In2Al [C2/m], on the lattice of In2Sn / PBEsol / mean NN distance: 3.140 angstrom / average distance from the Al site to its 12 nearest neighbors: 3.287 angstrom
Pd2W [Immm], +1% equibiaxial strain in (001) / PBEsol / density of states within about 0.2 eV of the Fermi energy: 0.574 states/eV per atom / mean magnitude of the group velocity on the Fermi surface: 4.988 10⁵ m/s / elastic strain energy: 4.745 meV atom⁻¹ / mean in-plane stress σ∥ (positive = tensile): 5.123 GPa
Bi2Li2O2SSe [P4mm] / r²SCAN / electron band mass: 0.28 mₑ
CuO2 [Immm] / r²SCAN / net magnetic moment μ: 0.33 μB per atom
S2Se4Sn2Zr [P3m1] / rVV10 / incompressibility: 36 GPa
CsZnTlCl4 [I4mm] / LDA / directionally averaged hole effective mass (harmonic mean): 1.911 mₑ / VRH shear modulus G: 6.57 GPa / modulus of elasticity (Hill average): 18.27 GPa / elastic tensor component C11: 53.52 GPa / elastic tensor component C12: 13.89 GPa
L12 Pd3V, +2.4% equibiaxial strain in (111), other strain components zero / SCAN+rVV10 (remark: not the ground state) / theoretical bandgap: 0.00 eV
Cd3MgS3Se [P3m1], under 4 GPa pressure / HSE06 / min. optical phonon freq. at Γ (imag. as negative): 29.87 cm-1
Ta4W [R-3m] / HSE06 / density of states within about 0.2 eV of the Fermi energy: 0.844 states/eV per atom
MgTe [R3m], -1% equibiaxial strain in (0001) / PBEsol+D3(BJ) / V/N: 31.8 Å³ per atom; vs measured: unstrained MgTe (P63mc): volume = 32.42 Å³/atom (diffraction)
PdAu2In [P4/mmm] / PBEsol / resistivity ρ at 300 K: 12.5 μΩ-cm
Cd2Fe3Si [R-3m] / r²SCAN / theoretical bandgap: 0.00 eV